First-principles data

According to GW (G₀W₀@PBE), In4GaYN6 (Cm) has a calculated band gap of 1.10 eV. According to PBE, 2H delafossite YCuO2 (external pressure of 9 GPa) has a volume of 14.6 Å³/atom. According to PBEsol, alpha-Ti (P6_3/mmc) has a density of states within about 0.2 eV of the Fermi level of 1.099 states/eV per atom, a Drude plasma energy (mean over directions) of 3.802 eV, a Drude plasma energy (in the basal plane) of 3.778 eV, a Drude plasma energy (along c) of 3.850 eV, a resistivity times mean free path, ρλ (mean over directions) of 11.75 10⁻¹⁶ Ω m² and a resistivity times mean free path, ρλ (in the basal plane) of 12.68 10⁻¹⁶ Ω m². Experiment gives it a plasma energy of 2.52 eV (Drude fit by eye to infrared optical constants). According to PBE, CoNiSn2 (Pmm2) (+1.2% uniaxial strain along [100]) has a net magnetic moment of 0.10 μB/atom. According to PBEsol, CdMnSe2 (R3m) (remark: not the ground state) has a net magnetic moment of 1.25 μB/atom. At the r²SCAN level, Na4LiCoO4 (Pmn2_1) shows a net magnetic moment of 0.00 μB/atom. According to PBE+D3(BJ), InGaAlP3 (Cm) (+0.5% [010] uniaxial strain) has a hole mass (harmonic mean over directions) of 0.246 m_e. At the HSE06@PBE level, Tl6TeO6 (R-3) (+0.75% [1-100] uniaxial strain) shows a calculated band gap of 2.33 eV. At the PET-MAD-S 1.6 (machine-learned potential) level, Sc2NF2Br (P-6m2) shows a formation energy of -2.85 eV/atom. At the PET-OMAD-S (machine-learned potential) level, Sc2Nb2AuCu (Cm) (-0.75% (001) biaxial strain) shows a volume of 17.7 Å³/atom. According to PET-OMat-S (machine-learned potential), HfCoSi (F-43m) (on the lattice of VCoSi) has a bulk modulus of 278 GPa. According to PBE, wurtzite CdSe (P6_3mc) has a shear modulus (Hill average) of 14.65 GPa, a Young's modulus (Hill average) of 39.66 GPa, an elastic constant C11 of 65.82 GPa, an elastic constant C12 of 37.77 GPa and an elastic constant C13 of 31.13 GPa. As measured, it has a shear modulus of 15.3 GPa, a Young's modulus of 50 GPa, a C11 of 74 GPa (single crystal, 298 K), a C12 of 45.2 GPa and a C13 of 39.3 GPa (hexagonal, single crystal, constant electric field).